First-principles data

SnSCNF in Pnma / r2SCAN+rVV10 / a-axis lattice constant: 7.603 Å / unit-cell parameter b: 4.291 Å / unit cell dimension c: 11.81 Å / theoretical density: 3.374 g/cm3 / average nearest-neighbor distance: 1.680 Å / average distance between each S atom and its closest neighbour: 1.611 Å [lab value: a = 7.594, b = 4.303, c = 11.946 Å (single crystal, 100 K, single-crystal X-ray diffraction, on the paper's own axes)]
InGa₆As₄Sb₃ in P1, triclinic, neutral missing As atom (v_As) (site 4 of 4), vs. pure elements, 28 atoms/cell / r2SCAN+rVV10 (remark: doubtful) / defect formation enthalpy ΔHf: 2.75 eV
La3Zn2Ga in P4/mmm, Ag substituting for Zn, 1 in 8 / hybrid DFT (HSE06) / substitutional energy: 0.10 eV
Ca₆SeTe₂S₃ in C2, monoclinic / DFT (r2SCAN) / volume: 26.8 A^3/atom
Ba2IrPt3Ge4 in P-4m2, neutral Pt vacancy (4-fold site), 30-atom cell / DFT (r2SCAN) / average nearest-neighbor outward relaxation at the defect site: -0.186 Å / largest displacement of a host atom: 0.240 Å
(100)-oriented ZrIr₂In surface in I4/mmm, tetragonal, 8.6-Å-thick slab / DFT (r2SCAN) / WF: 4.17 eV
CaLaRh₄In₂ in P6̄m2, hexagonal / PET-OMAD-S (machine-learned potential) / polycrystalline shear modulus in the Voigt-Reuss-Hill approximation: 25.41 GPa / E_VRH: 68.81 GPa / single-crystal elastic constant C11: 141.4 GPa / single-crystal elastic constant C12: 83.11 GPa / single-crystal elastic constant C13: 57.44 GPa / single-crystal elastic constant C33: 78.89 GPa
K₂NaCdF₆ in I4/m, tetragonal / PET-MAD-S 1.6 (machine-learned potential) / polycrystalline shear modulus in the Voigt-Reuss-Hill approximation: 17.61 GPa / E_VRH: 46.45 GPa / single-crystal elastic constant C11: 63.04 GPa / single-crystal elastic constant C12: 31.43 GPa / single-crystal elastic constant C13: 28.35 GPa / single-crystal elastic constant C33: 83.75 GPa
Hf₄AuGeC₂ in Amm2, orthorhombic / LDA (VWN) / DOS within ~0.4 eV of EF: 0.451 states/eV per atom
K₂AuCoO₄ in Amm2, orthorhombic / r2SCAN+rVV10 / highest spin magnetic moment among all atomic sites: 1.622 μB
orthorhombic WP, substitutional Pb impurity at the W site (Pb_W), 1 of 16 replaced / r2SCAN+rVV10 / DOS within ~0.4 eV of EF: 0.480 states/eV per atom
Sc₈GeAs₅ in I4̄, tetragonal, neutral missing As atom (v_As) (site 2 of 2), vs. pure elements, 28 atoms/cell / DFT-PBEsol / defect formation enthalpy ΔHf: 3.83 eV
BaMnF₄ in Cmc2₁, orthorhombic / r2SCAN+rVV10 (remark: not the ground state) / total magnetic moment per atom: 0.83 Bohr magnetons per atom
Cs2I3Br in Cm / DFT (r2SCAN) / theoretical band gap: 2.14 eV
Cu₅In in Cmmm, orthorhombic, substitutional Zn impurity at the Cu site (Zn_Cu) (site 1 of 3), 1 of 30 replaced / DFT (r2SCAN) / a-axis lattice constant: 3.863 Å / unit-cell parameter b: 10.42 Å / unit cell dimension c: 3.905 Å / average distance from the dopant site to its 12 nearest neighbors: 2.708 Å / change in average atomic volume: 0.607 %
Sr₂B₂S₅ in P1, triclinic, neutral B-on-S antisite defect (B_S) (site 3 of 5), simulation box of 36 atoms / HISS / theoretical width of the largest electronic gap close to EF: 1.910 eV / theoretical energy of the lowest unoccupied state relative to the highest occupied state: 1.910 eV / total spin magnetic moment of the cell: 1 μB / highest spin magnetic moment among all atomic sites: 0.133 μB
AgBSe₂, substitutional Al impurity at the B site (Al_B) in a sheet, 1 of 8 replaced / r2SCAN+D3(BJ) (remark: doubtful) / valence band maximum below the vacuum level: 5.73 eV
ordered RuAs₁.₅P₀.₅ in Pm, monoclinic, substitutional Co impurity at the Ru site (Co_Ru) (next to 5 As and 1 P), 1 of 8 replaced / DFT-PBEsol (remark: doubtful: the moment doesn't fit the electron count, so bands are partly filled on this k-mesh) / total spin magnetic moment of the cell: 0.851 μB / highest spin magnetic moment among all atomic sites: 0.551 μB
(110)-oriented LaAuCuGa₂ surface in P4/nmm, tetragonal, 4.3-Å-thick slab / DFT (r2SCAN) / DOS within ~0.2 eV of EF: 0.723 states/eV per atom
Ni₂AuCu in I4̄m2, tetragonal / DFT (r2SCAN) (remark: doubtful) / volume: 12.5 A^3/atom
PtPdNi₂Si₂ in P4mm, tetragonal, substitutional Al impurity at the Ni site (Al_Ni), 1 of 8 replaced / DFT-PBEsol / substitutional energy: 1.91 eV
Fe3Si4 in C2/m, (010) surface, 7.2 Å film / hybrid DFT (HSE06) / WF: 4.49 eV
(112̄0)-oriented Zr₂Ti₂C₃N surface in R3̄m, rhombohedral, 6.3-Å-thick slab / DFT (LDA) (remark: doubtful) / WF: 3.12 eV
Nb2TiVO8 in Cmmm, (100) surface, 9.9 Å film / DFT-PBEsol (remark: doubtful: the cell isn't fully relaxed) / theoretical band gap: 0.00 eV
CuInAl in Ima2, orthorhombic, substitutional Zn impurity at the Al site (Zn_Al), 12.5% Zn doping / DFT (r2SCAN) / a-axis lattice constant: 5.086 Å / unit-cell parameter b: 6.404 Å / unit cell dimension c: 6.255 Å / average distance from the dopant site to its 7 nearest neighbors: 2.789 Å / change in average atomic volume: -0.124 %
CaTl₂Br₄ in C2/m, monoclinic / hybrid DFT (HSE06) / theoretical band gap: 4.18 eV
CuClI in C2/m, sheet, 1 layer / DFT (LDA) (remark: doubtful: it includes the strain energy of another functional's geometry) / E_f: -0.51 eV per atom
(112̄0)-oriented KLuO₂ surface in P6₃/mmc, hexagonal, 8.4-Å-thick slab / hybrid DFT (HSE06) / average nearest-neighbor distance: 2.265 Å / extent of the slab's atomic coordinates along the surface normal: 8.231 Å / shortest interatomic distance d_min: 2.083 Å
(110)-oriented LaGa₄Al surface in Cmcm, orthorhombic, 8.6-Å-thick slab / DFT-PBEsol / WF: 3.37 eV
(100)-oriented MnNi₃ surface in I4/mmm, tetragonal, 7.0-Å-thick slab / DFT (LDA) (remark: not the ground state) / WF: 4.96 eV
LiLa2FeO6 in R-3, F substituting for O, 1 in 24 / DFT-PBEsol (remark: not the ground state) / total spin magnetic moment of the cell: 11 μB / highest spin magnetic moment among all atomic sites: 2.097 μB
La₂Pd₄GaAl₃ in C222, orthorhombic / r2SCAN+SOC / DOS within ~0.4 eV of EF: 0.612 states/eV per atom